Task: estimate the revTPSS result for rutile tin(IV) oxide ((001) in-plane biaxial strain of +1.6%).
Answer: electron effective mass 0.17 m_0
When unstrained SnO2 (rutile, P42/mnm) is measured, the electron mass is 0.24 m_e.

Q: What does PBE+D3(BJ) give for TiPd4AlI2 (Imm2) (+2.4% biaxial strain in the (001) plane, other dimensions held)?
A: The mean NN distance is 2.647 Å, the shortest Pd nearest-neighbour distance is 2.524 Å and the longest Pd bond length in the first coordination shell is 2.881 Å.

Task: estimate the r2SCAN meta-GGA result for aluminum(III) oxide (R3m).
Answer: computed band-gap energy 5.08 eV
When Al2O3 (α, R-3c) is measured, the band gap is 8.7 eV (single crystal).

Task: estimate the DFT (PBEsol) result for In2Ga4AlAs7 (Imm2) (remark: doubtful: the gap is so narrow that the bands may be inverted).
Answer: electron effective mass 0.02 m_0

Q: What does DFT-LDA give for anti-K2NiF4-type Ca4P2O?
A: The mean atomic volume is 20.7 Å³ per atom.

Q: What does DFT (PBE) give for In2GaAlN4 (Pm)?
A: The electron effective mass is 0.09 m_0.

Task: estimate the DFT (PBE) result for BaTiO3 (Amm2).
Answer: lattice parameter a 3.982 Å, cell length b 5.808 Å, lattice parameter c 5.859 Å, mass per unit volume 5.715 g/cc and mean NN distance 2.069 Å
In experiments on it, a = 3.983, b = 5.675, c = 5.695 Å (diffraction, on the paper's own axes). In experiments on BaTiO3 (P4mm), the density is 6.04 g/cm³.

Q: What does DFT (PBE) give for hafnium zirconate (P-4m2) (-2.25% biaxial (001) strain at constant perpendicular cell length)?
A: The mean NN distance is 2.052 Å, the shortest O nearest-neighbour distance is 2.047 Å and the longest O bond length in the first coordination shell is 2.058 Å.